Computed values

## CuScTe₂ (No. 122)
r²SCAN results
remark: doubtful
mh* (harmonic average over directions): 1.951 mₑ

## BeZn2Se2Te (P3m1)
PBEsol+SOC results
computed lowest direct bandgap: 1.092 eV

## Fe₂NiPd₃Pt₂ (No. 38)
GGA-PBEsol results
mean atomic volume: 13.5 Å3/atom

## Co₄Ga₅Rh (No. 123), under uniaxial strain of -0.5% in the [001] direction
HSE results
total magnetic moment per atom: 0.35 μB/atom

## NbPt₁₄V (No. 2)
r2SCAN+rVV10 results
density of states within about 0.4 eV of the Fermi energy: 0.857 states/eV per atom

## CrSi2 (Fddd)
SevenNet-0 (machine-learned potential) results
shear modulus (VRH average): 64.47 GPa
Hill Young's modulus EH: 173.5 GPa
isotropic Poisson ratio (VRH): 0.345
longitudinal wave velocity of the polycrystalline aggregate: 7.375 km s⁻¹
isotropic aggregate VS: 3.584 km s⁻¹
Debye temperature from elastic wave velocities: 524.7 K
measured: CrSi2 (P6222): shear modulus = 153.3 GPa (single crystal), Young's modulus = 354.6 GPa, Poisson's ratio = 0.18, Debye temperature = 793 K (single crystal, from elastic constants, from the single-crystal elastic constants of Nakamura)

## C₂₂Cl₁₄ (No. 12)
rVV10 results
computed VBM–CBM gap: 1.67 eV

## Cu₅Sn (No. 155), [11̄00]–[0001] shear strain: +0.75%
r²SCAN results
density of states within about 0.2 eV of the Fermi energy: 0.270 states/eV per atom
energy relative to the unstrained structure: 0.115 meV/atom
shearing stress: 0.369 GPa

## As₄Ga₆InP₃ (No. 160)
GGA-PBEsol results
mean atomic volume: 22.3 Å3/atom

## C₃₀H₂₀OS (No. 2)
r2SCAN+D3(BJ) results
remark: doubtful: it includes the strain energy of another functional's geometry
enthalpy of formation: -0.04 eV atom⁻¹

## Cu₂HgS₂SeSiTe (No. 1)
GGA-PBEsol results
computed VBM–CBM gap: 0.15 eV

## AsCd₂PRb₂ (No. 156), constrained to the Rb₂Ge₂PAs lattice
GGA-PBEsol results
mean nearest-neighbor separation: 2.727 Å
average of the 3 shortest interatomic distances from the Cd site: 2.452 Å